Computed values

[r2SCAN+DMFT at 600 K with a fixed double counting, paramagnetic] CoNiSe4 (P2/m), double counting: fixed, bands: r2scan, kelvin: 600: PM-state E_gap (DMFT) = 0.0 eV, largest long-lived local moment of the paramagnet along a single axis from dynamical mean-field theory = 0.54 Bohr magnetons, highest DMFT-calculated instantaneous local moment along the quantization axis = 1.44 Bohr magnetons
[r2SCAN+DMFT at 600 K with a fixed double counting, paramagnetic] chromium titanium aluminum carbide (TiCr2AlC2) (P63/mmc), double counting: fixed, bands: r2scan, kelvin: 600: PM-state E_gap (DMFT) = 0.0 eV, largest long-lived local moment of the paramagnet along a single axis from dynamical mean-field theory = 0.60 Bohr magnetons, highest DMFT-calculated instantaneous local moment along the quantization axis = 2.02 Bohr magnetons
[r2SCAN+DMFT at 600 K with a fixed double counting, paramagnetic] Ni2Pd7Sb (P4/nmm), double counting: fixed, bands: r2scan, kelvin: 600: PM-state E_gap (DMFT) = 0.0 eV, largest long-lived local moment of the paramagnet along a single axis from dynamical mean-field theory = 0.63 Bohr magnetons, highest DMFT-calculated instantaneous local moment along the quantization axis = 1.06 Bohr magnetons
[r2SCAN+DMFT at 600 K with U = 6.7 eV, J = 0.82 eV and a fixed double counting, paramagnetic] HfMn4P2 (P42/mnm), u: 6.7, j: 0.82, double counting: fixed, bands: r2scan, kelvin: 600: PM-state E_gap (DMFT) = 0.0 eV, largest long-lived local moment of the paramagnet along a single axis from dynamical mean-field theory = 0.70 Bohr magnetons, highest DMFT-calculated instantaneous local moment along the quantization axis = 2.16 Bohr magnetons
[PBEsol+DMFT at 600 K with a fixed double counting, paramagnetic] Ni2Pd3 (P4132), double counting: fixed, bands: pbesol, kelvin: 600: PM-state E_gap (DMFT) = 0.0 eV, DMFT quasiparticle mass enhancement m*/m_b = 2.13, electronic specific heat coefficient γ per formula unit from dynamical mean-field theory = 94.2 mJ/(mol K²), largest long-lived local moment of the paramagnet along a single axis from dynamical mean-field theory = 0.59 Bohr magnetons, highest DMFT-calculated instantaneous local moment along the quantization axis = 1.06 Bohr magnetons
[r2SCAN+DMFT at 600 K with a fixed double counting, paramagnetic] Cu2FeAlTe4 (P-4m2), double counting: fixed, kelvin: 600: PM-state E_gap (DMFT) = 0.0 eV
[r2SCAN+DMFT at 600 K with a fixed double counting, paramagnetic] C2CrMn2Ti2 (I4/mmm), double counting: fixed, bands: r2scan, kelvin: 600: PM-state E_gap (DMFT) = 0.0 eV, largest long-lived local moment of the paramagnet along a single axis from dynamical mean-field theory = 0.60 Bohr magnetons, highest DMFT-calculated instantaneous local moment along the quantization axis = 2.01 Bohr magnetons
[r2SCAN+DMFT at 600 K with a fixed double counting, paramagnetic] Co2NiPt (Cmcm): PM-state E_gap (DMFT) = 0.0 eV, highest DMFT-calculated instantaneous local moment along the quantization axis = 1.66 Bohr magnetons, largest long-lived local moment of the paramagnet along a single axis from dynamical mean-field theory = 1.00 Bohr magnetons
[PBEsol+DMFT at 600 K with a fixed double counting, paramagnetic] FeGeHLa (P4/nmm), double counting: fixed, bands: pbesol, kelvin: 600: PM-state E_gap (DMFT) = 0.0 eV, DMFT quasiparticle mass enhancement m*/m_b = 1.97, electronic specific heat coefficient γ per formula unit from dynamical mean-field theory = 12.8 mJ/(mol K²), largest long-lived local moment of the paramagnet along a single axis from dynamical mean-field theory = 0.89 Bohr magnetons, highest DMFT-calculated instantaneous local moment along the quantization axis = 1.96 Bohr magnetons
[PBEsol+DMFT at 600 K with a fixed double counting, paramagnetic] Ag2Ti (P-3m1): PM-state E_gap (DMFT) = 0.0 eV, DMFT quasiparticle mass enhancement m*/m_b = 1.23, electronic specific heat coefficient γ per formula unit from dynamical mean-field theory = 8.6 mJ/(mol K²), highest DMFT-calculated instantaneous local moment along the quantization axis = 1.72 Bohr magnetons, largest long-lived local moment of the paramagnet along a single axis from dynamical mean-field theory = 0.32 Bohr magnetons
[PBEsol+DMFT at 600 K, paramagnetic] BaCu3O4 (P4/mmm), double counting: following, kelvin: 600: PM-state E_gap (DMFT) = 1.4 eV, largest long-lived local moment of the paramagnet along a single axis from dynamical mean-field theory = 0.80 Bohr magnetons, highest DMFT-calculated instantaneous local moment along the quantization axis = 0.93 Bohr magnetons
[r2SCAN+DMFT at 600 K with a fixed double counting, paramagnetic] Cr2Ge2TiZr (P21/m), double counting: fixed, bands: r2scan, kelvin: 600: PM-state E_gap (DMFT) = 0.0 eV, DMFT quasiparticle mass enhancement m*/m_b = 1.41, highest DMFT-calculated instantaneous local moment along the quantization axis = 2.12 Bohr magnetons
[PBEsol+DMFT at 600 K with a fixed double counting, paramagnetic] CuAl2-type iron digermanide, double counting: fixed, bands: pbesol, kelvin: 600: PM-state E_gap (DMFT) = 0.0 eV, DMFT quasiparticle mass enhancement m*/m_b = 2.65, electronic specific heat coefficient γ per formula unit from dynamical mean-field theory = 33.1 mJ/(mol K²), largest long-lived local moment of the paramagnet along a single axis from dynamical mean-field theory = 0.93 Bohr magnetons, highest DMFT-calculated instantaneous local moment along the quantization axis = 1.90 Bohr magnetons; vs experiment: FeGe2 (I4/mcm): band gap = 0 eV (metallic, no gap)
[r2SCAN+DMFT at 600 K with a fixed double counting, paramagnetic] TiW2Mn2 (R-3m), double counting: fixed, bands: r2scan, kelvin: 600: PM-state E_gap (DMFT) = 0.0 eV, largest long-lived local moment of the paramagnet along a single axis from dynamical mean-field theory = 0.64 Bohr magnetons
[PBEsol+DMFT at 600 K with a fixed double counting, paramagnetic] Al8Mn4Nb (I4/mmm), double counting: fixed, bands: pbesol, kelvin: 600: PM-state E_gap (DMFT) = 0.0 eV, DMFT quasiparticle mass enhancement m*/m_b = 2.82, electronic specific heat coefficient γ per formula unit from dynamical mean-field theory = 77.7 mJ/(mol K²), largest long-lived local moment of the paramagnet along a single axis from dynamical mean-field theory = 1.53 Bohr magnetons, highest DMFT-calculated instantaneous local moment along the quantization axis = 2.39 Bohr magnetons